When FeB (Pnma) is measured, the volume is 8.23 Å³/atom (300 K, diffraction). At the DFT-PBE level, beta-FeB shows an average volume per atom of 8.0 Å³ per atom.

According to DFT-PBE, Ga₂Al₃P₄As [R3m] has an average volume per atom of 21.4 Å³ per atom.

According to PET-OMat-S (machine-learned potential), Mg₂Co₃Ni₃C₂ [P4̄m2] has a VRH shear modulus G of 80.28 GPa, a VRH Young's modulus of 210.0 GPa, a relative energy vs. Pmmm ordering of 9.536 meV/atom, a Hill-averaged Poisson ratio of 0.308, a polycrystalline P-wave velocity of 6.672 km s⁻¹ and a polycrystalline transverse sound velocity of 3.514 km s⁻¹.

According to DFT (LDA), β-Ti has a N(E) within ~0.2 eV of EF of 2.026 states/eV per atom and a Fermi velocity averaged over the Fermi surface of 3.293 10⁵ m/s.

In experiments on CoFe (CuZn type, Pm-3m), the ordered moment is 3 μB (for Fe, ordered state). At the DFT-PBEsol level, CoFe [P3̄m1] (remark: doubtful) shows a N(E) within ~0.4 eV of EF of 1.335 states/eV per atom and a highest spin magnetic moment among all atomic sites of 1.422 Bohr magnetons.

At the vdW-DF-C09 level, A15 Ta₃Sn shows a formation energy from the elements of -0.03 eV/atom.

At the DFT-r2SCAN level, a two-dimensional crystal of ordered InSe₀.₇₅S₀.₂₅ (remark: doubtful) shows an ionisation energy of 6.33 eV.

According to DFT-r2SCAN, MgPbZn₂Te₄ [P4̄m2] has a D_calc of 5.320 g cm⁻³, a mean nearest-neighbour distance of 2.748 Å, an a-axis lattice constant of 4.481 Å, a c of 13.56 Å and an average distance from the Pb site to its 4 nearest neighbors of 3.134 Å.

At the MACE-MPA-0+D3(BJ) (machine-learned potential) level, TiNbI8 [C2] shows a B0 of 13 GPa.

According to SCAN, HfZrAs₂P₂ [Pm] (-1.2% uniaxial strain along [100]) has a N(E) within ~0.4 eV of EF of 0.158 states/eV per atom.

According to DFT-PBE, CuAu-I Ga₀.₅Al₀.₅As (-1.5% biaxial strain in the (001) plane) has a hole effective mass (harmonic mean over directions) of 0.142 mₑ, a ΔE vs. the undeformed cell of 3.749 meV/atom and a direction-averaged in-plane stress σip (positive for tension) of -1.689 GPa.

At the SevenNet-l3i5 (machine-learned potential) level, InB₅N₆ [P3m1] shows an average volume per atom of 7.4 Å³ per atom.